Computed values

crystal  symmetry  system  theory  result  experimental value
AlBN2  R3m  +2% biaxial strain in the (0001) plane  PBEsol  lattice parameter a 2.904 Å; length of lattice vector c 13.93 Å; density 3.223 g/cm3; ⟨d_NN⟩ 1.654 Å; shortest B–neighbor distance in the first coordination shell 1.517 Å; longest B bond length in the first coordination shell 1.517 Å  -
Al₂O₄Zn spinel  -  -  PBE  lattice parameter a 8.177 Å; density 4.454 g/cm3; ⟨d_NN⟩ 1.939 Å; shortest Zn–neighbor distance in the first coordination shell 1.975 Å; longest Zn bond length in the first coordination shell 1.975 Å  a = 8.091 Å (normal spinel, powder X-ray diffraction), density 4.6083 g/cm³ (gahnite, spinel, 299 K, X-ray diffraction)
HfTiB4  P6/mmm  -  r2SCAN  lattice parameter a 3.083 Å; length of lattice vector c 6.709 Å; density 8.106 g/cm3; ⟨d_NN⟩ 2.002 Å; shortest B–neighbor distance in the first coordination shell 1.780 Å; longest B bond length in the first coordination shell 1.780 Å  -
As₅In₆N  P31m  biaxially strained by +1.2% in the (0001) plane  r2SCAN  lattice parameter a 7.314 Å; length of lattice vector c 6.804 Å; density 5.676 g/cm3; ⟨d_NN⟩ 2.454 Å; shortest N–neighbor distance in the first coordination shell 2.199 Å; longest N bond length in the first coordination shell 2.230 Å  -
GeSiO4  Imm2  -  PBEsol  lattice parameter a 5.426 Å; unit cell dimension b 8.900 Å; length of lattice vector c 9.377 Å; density 2.416 g/cm3  -
MoReSe₄  -  atomically thin sheet  PBE  lattice parameter a 3.251 Å; unit cell dimension b 5.788 Å; ⟨d_NN⟩ 2.526 Å; vertical height h between the lowest and highest atoms 3.576 Å  -
Hf5MnBi2  I4/mcm  -  PBE  lattice parameter a 11.13 Å; length of lattice vector c 5.695 Å  -
Se  P3₁21  biaxially strained by +1.5% in the (0001) plane  PBE+D3(BJ)  lattice parameter a 4.104 Å; length of lattice vector c 5.091 Å; density 5.297 g/cm3; ⟨d_NN⟩ 2.437 Å; shortest Se–neighbor distance in the first coordination shell 2.437 Å; longest Se bond length in the first coordination shell 2.437 Å  unstrained Se (gray, hexagonal, P3121): a = 4.364, c = 4.959 Å; unstrained Se (hexagonal, P3121): density 4.8 g/cm³ (300 K)
AuCu₆  R3̄m  -1.5% strain applied along the [0001] axis  PBEsol  lattice parameter a 2.645 Å; length of lattice vector c 42.74 Å; density 11.12 g/cm3; ⟨d_NN⟩ 2.501 Å; shortest Au–neighbor distance in the first coordination shell 2.645 Å; longest Au bond length in the first coordination shell 2.709 Å  -
RbNaHI  P4mm  -  PBE  lattice parameter a 4.342 Å; length of lattice vector c 7.457 Å; density 2.792 g/cm3; ⟨d_NN⟩ 2.685 Å; shortest H–neighbor distance in the first coordination shell 2.197 Å; longest H bond length in the first coordination shell 2.197 Å  -
ordered Cd₀.₆Hg₀.₄S₀.₄Te₀.₆  Cm  biaxially strained by +3% in the (001) plane  LDA  lattice parameter a 23.38 Å; unit cell dimension b 4.487 Å; length of lattice vector c 5.849 Å; density 6.652 g/cm3; ⟨d_NN⟩ 2.625 Å; shortest Hg–neighbor distance in the first coordination shell 2.547 Å  -
Mn3SnC  Pm-3m  -  PBEsol  lattice parameter a 3.842 Å; density 8.653 g/cm3; ⟨d_NN⟩ 2.080 Å; shortest Mn–neighbor distance in the first coordination shell 1.921 Å; longest Mn bond length in the first coordination shell 1.921 Å  a = 3.981 Å (295 K, X-ray powder diffraction)
ordered Ta₀.₂₅Nb₀.₇₅N  P3m1  -  LDA  lattice parameter a 2.944 Å; length of lattice vector c 11.14 Å; density 10.25 g/cm3; ⟨d_NN⟩ 2.181 Å; shortest Nb–neighbor distance in the first coordination shell 2.172 Å; longest Nb bond length in the first coordination shell 2.248 Å  -
InN₃Sc₂  P4/mmm  +4.5% strain applied along the [001] axis  PBEsol  lattice parameter a 3.165 Å; length of lattice vector c 14.30 Å; density 5.720 g/cm3; ⟨d_NN⟩ 2.238 Å; shortest N–neighbor distance in the first coordination shell 2.238 Å; longest N bond length in the first coordination shell 2.462 Å  -
BiPb₃Sb₅Te₁₂  -  atomically thin sheet  r2SCAN  lattice parameter a 7.608 Å; ⟨d_NN⟩ 3.092 Å; vertical height h between the lowest and highest atoms 11.24 Å  -
ordered Ga₀.₇₅Al₀.₂₅P₀.₅As₀.₅  Pm  biaxially strained by +0.8% in the (001) plane  PBE  lattice parameter a 5.658 Å; unit cell dimension b 4.008 Å; length of lattice vector c 7.928 Å; density 4.137 g/cm3; ⟨d_NN⟩ 2.412 Å; shortest P–neighbor distance in the first coordination shell 2.385 Å  -
Pb2TiZrO6  P4/mmm  -  r2SCAN  lattice parameter a 5.710 Å; length of lattice vector c 4.078 Å; density 8.109 g/cm3; ⟨d_NN⟩ 2.159 Å  -
lonsdaleite-type Sn  -  biaxially strained by -3% in the (112̄0) plane  PBEsol  lattice parameter a 4.536 Å; length of lattice vector c 7.349 Å; density 5.867 g/cm3; ⟨d_NN⟩ 2.784 Å; shortest Sn–neighbor distance in the first coordination shell 2.784 Å; longest Sn bond length in the first coordination shell 2.806 Å  unstrained Sn (white tin, I41/amd): density 7.3 g/cm³ (293 K)
CN₃Ta₂W₂  P4/mmm  at 8 GPa  r2SCAN  lattice parameter a 4.368 Å; length of lattice vector c 4.331 Å; density 15.75 g/cm3; ⟨d_NN⟩ 2.166 Å; average W-site bond length (6 nearest neighbors) 2.178 Å  -
ordered Ge₀.₂Si₀.₈C  P3m1  biaxially strained by +1% in the (0001) plane  PBEsol  lattice parameter a 3.140 Å; length of lattice vector c 12.70 Å; density 3.752 g/cm3; ⟨d_NN⟩ 1.898 Å; shortest C–neighbor distance in the first coordination shell 1.887 Å; longest C bond length in the first coordination shell 1.990 Å  -
ordered SrHf₀.₅Zr₀.₅O₃  I4/m  -  PBEsol  lattice parameter a 5.726 Å; length of lattice vector c 8.291 Å; density 6.609 g/cm3; ⟨d_NN⟩ 2.173 Å; shortest Zr–neighbor distance in the first coordination shell 2.083 Å; longest Zr bond length in the first coordination shell 2.087 Å  -
N₄TaTiW₂  P3m1  at 3 GPa  PBE  lattice parameter a 3.059 Å; length of lattice vector c 12.01 Å; density 11.13 g/cm3; ⟨d_NN⟩ 1.955 Å; shortest Ta–neighbor distance in the first coordination shell 1.988 Å; longest Ta bond length in the first coordination shell 2.104 Å  -
Cd₂F₆Hg  Immm  biaxially strained by +2% in the (100) plane  LDA  lattice parameter a 3.695 Å; unit cell dimension b 5.475 Å; length of lattice vector c 11.59 Å; density 7.643 g/cm3; ⟨d_NN⟩ 2.307 Å; shortest Cd–neighbor distance in the first coordination shell 2.292 Å  -
InGaAsSb  P3m1  -  PBE  lattice parameter a 4.372 Å; length of lattice vector c 7.207 Å; density 5.306 g/cm3; ⟨d_NN⟩ 2.595 Å  -
GeP₂Pb  R3m  at 6 GPa  rev-vdW-DF2  lattice parameter a 3.621 Å; length of lattice vector c 24.64 Å; density 6.087 g/cm3; ⟨d_NN⟩ 2.395 Å; shortest Ge–neighbor distance in the first coordination shell 2.287 Å; longest Ge bond length in the first coordination shell 2.343 Å  -
CHf₄N₇Ti₄  Amm2  at 10 GPa  PBEsol  lattice parameter a 4.331 Å; unit cell dimension b 8.666 Å; length of lattice vector c 8.668 Å; density 10.37 g/cm3; ⟨d_NN⟩ 2.130 Å; shortest Hf–neighbor distance in the first coordination shell 2.139 Å  -
ordered AlIn₀.₅Ga₀.₅Se₃  R3  at 6 GPa  PBEsol  lattice parameter a 6.408 Å; length of lattice vector c 17.16 Å; density 5.817 g/cm3; ⟨d_NN⟩ 2.484 Å; average Se-site bond length (4 nearest neighbors) 2.560 Å  -
pyrophanite (MnTiO3)  R-3  -  PBE  lattice parameter a 5.142 Å; length of lattice vector c 14.33 Å; density 4.579 g/cm3; ⟨d_NN⟩ 1.934 Å  a = 5.137 Å (ilmenite, 298 K), density 4.57 g/cm³ (pyrophanite)
Cl₂Ti  P3̄m1  at 1 GPa  PBE+D3(BJ)  lattice parameter a 3.224 Å; length of lattice vector c 6.147 Å; density 3.565 g/cm3; ⟨d_NN⟩ 2.454 Å; shortest Cl–neighbor distance in the first coordination shell 2.454 Å; longest Cl bond length in the first coordination shell 2.454 Å  Cl2Ti (CdI2 type (C6), P-3m1) at ambient pressure: a = 3.56, c = 5.88 Å; Cl2Ti (P-3m1) at ambient pressure: density 3.13 g/cm³ (298 K, printed as relative density)
ordered W₀.₁₂₅Mo₀.₈₇₅  P2/m  -  PBE  lattice parameter a 2.742 Å; unit cell dimension b 8.952 Å; length of lattice vector c 5.247 Å; density 11.20 g/cm3; ⟨d_NN⟩ 2.739 Å; ∠(a, c) of the conventional cell 100.0 °  -
M'-type GdO₄Ta  -  biaxially strained by +3% in the (100) plane  PBEsol  lattice parameter a 5.043 Å; unit cell dimension b 5.640 Å; length of lattice vector c 5.496 Å; density 8.611 g/cm3; ⟨d_NN⟩ 1.994 Å; shortest O–neighbor distance in the first coordination shell 1.880 Å  GdO4Ta (P2/c): a = 5.17 Å (on the paper's own axes)
Ge7Si  P3m1  +2% biaxial strain in the (0001) plane  PBEsol  lattice parameter a 4.069 Å; length of lattice vector c 12.97 Å; density 4.789 g/cm3; ⟨d_NN⟩ 2.454 Å; shortest Si–neighbor distance in the first coordination shell 2.404 Å; longest Si bond length in the first coordination shell 2.463 Å  -